DFT (r2SCAN) run on Li2MgO2 [P-3m1] finished: ρ = 2.77 g/cm³, energy above the lowest-energy combination of other phases = 29 meV atom⁻¹, cohesion energy = 4.46 eV atom⁻¹
HSE06+D3 run on MgGeI4 [C2/m] finished: heat of formation = -0.8 eV atom⁻¹
DFT (r2SCAN) run on La2Ni2In [P4/mbm] finished: magnetic moment = 0.0 μB per atom
PBE run on Zr3Si5 on Si, 2/3 Ga in plane 1, doped to 3 × 10²⁰ cm⁻³ finished: work of separation (WoS) = 2.59 J/m², Fermi-level penetration into the slab's own bands = 0.00 eV, log10 of ρc for the n-type contact = -9.24 Ω cm², log10 of the p-type contact resistance-area product = -8.73 Ω cm²
DFT (r2SCAN) run on PrBS3 [Pna21], (100) face finished: surface energy = 0.4 J/m²
PBE hop and exchange barriers with kinetic Monte Carlo run on Al on Al(100) at −2% strain, at 320 K and 2 ML/s finished: fraction of atoms incorporated into the seed layer by exchange = 0.0 %
DFT (r2SCAN) run on Th2Rh2Pb [P4/mbm] finished: volume per atom = 23 A^3/atom
DFT (r2SCAN) run on NiIrGaGe [R3] finished: heat of formation = -0.3 eV atom⁻¹
hybrid DFT (HSE06) run on NaLuSnO4 [Pnma] finished: calculated minimum direct band gap = 3.64 eV
hybrid DFT (HSE06) run on ZrSnO4 [Cmmm] finished: calculated band gap = 3.9 eV
DFT (LDA) run on Na5C2H3Cl5 [P2/m] finished: magnetic moment = 0.0 μB per atom
the study of a defect (r2SCAN+rVV10, against HSE06's band edges) run on lead iodide (PbI2) [P63/mmc], hydrogen interstitial finished: ΔHf of the defect at EF = E_VBM + Eg/2 in its most favorable growth limit = 1.30 eV
DFT (r2SCAN) run on Ta6C2N [P-31m] finished: magnetic moment = 0.0 μB per atom
PBE-D3 run on DMAS (dimethylaminosilane) at 120 °C finished: ΔE_rxn on oxide = -0.52 eV, log₁₀ S (selectivity for oxide) = 6.78, log10 fractional coverage, slower-reacting surface = -6.29
DFT (r2SCAN) run on yttrium fluorosulfide (YSF) [R-3m] finished: ρ = 3.97 g/cm³, cohesion energy = 5.97 eV atom⁻¹; vs lab value: YSF (hexagonal β, P63/mmc): density 3.93 g/cm³ (293 K, directly measured, not X-ray, direct density measurement)
hybrid DFT (HSE06) run on Si(BO3)Cl [Cc] finished: calculated band gap = 7.8 eV
r2SCAN+rVV10 run on Zn4SiTe6 [P-42m] finished: ρ = 5.50 g/cm³, energy above the lowest-energy combination of other phases = 18 meV atom⁻¹, cohesion energy = 2.81 eV atom⁻¹
PBE against the same structure run on SrCN2 [I4/mcm], compare: structure finished: PBE energy relative to the lower-energy structure reported in the trial = 65 meV atom⁻¹
r2SCAN+U, at the ground state's structure run on LiSrBr2Cl [Pnma] finished: estimated depth of the Eu²⁺ 5d level below the conduction band minimum = 1.49 eV
r2SCAN+rVV10, averaged at 300 K run on TiO2 [P42/nmc] finished: average hole effective mass = 1.70 mₑ; vs lab value: TiO2 (anatase, I41/amd): hole mass 0.8 m_e (298 K)
r2SCAN+rVV10 run on Ti2AlN [P63/mmc] finished: ρ = 4.37 g/cm³, energy above the lowest-energy combination of other phases = -40 meV atom⁻¹, cohesion energy = 5.92 eV atom⁻¹, total DOS at the Fermi energy = 0.45 per eV per atom; vs lab value: density 4.25 g/cm³ (211 MAX phase)
PBEsol run on Si: silicon with 4 H added, structure a4dc60 finished: energy referenced to the starting point = -2.72 eV
DFT (r2SCAN) run on K3BN2 [P21/c] finished: heat of formation = -0.6 eV atom⁻¹
DFT (r2SCAN) run on ZrPd [Cmcm], hydrogen interstitial finished: binding energy of a single interstitial H atom = 0.58 eV, relaxation volume of one H interstitial = -0.1 Å³, ΔM_tot of the cell on adding one H atom = 0.00 μ_B
DFT-PBE run on ordered Ba0.5Ca1.5Sb [P4/nmm] finished: volume per atom = 35 A^3/atom
DFT (r2SCAN) run on Mg6Zr2H [P3m1] finished: ρ = 2.94 g/cm³, cohesion energy = 2.72 eV atom⁻¹, total DOS at the Fermi energy = 0.489 per eV per atom
DFT-PBE run on Cu with 0.11% Zr, 200 nm grains and Σ5(310) boundaries finished: E_seg = -1.80 eV
r2SCAN+rVV10 run on Na2MgSn [P63/mmc] finished: ρ = 2.88 g/cm³, cohesion energy = 2.17 eV atom⁻¹
DFT (r2SCAN) run on BeSi2O5 [Ccc2] finished: heat of formation = -3.0 eV atom⁻¹
DFT-PBEsol run on HKMG stack (TiN gate, 1.8 nm HfO2 HK, 0.74 nm SiO2 IL, O plane containing 1 N) finished: work of separation (WoS) = 5.54 J/m²
DFT (r2SCAN) run on zirconium silicon sulfide (ZrSiS) [P4/nmm] finished: volume per atom = 17 A^3/atom; vs lab value: volume 16.95 Å³/atom (diffraction)
r2SCAN+rVV10 run on WSeBr [F-43m] finished: volume per atom = 22 A^3/atom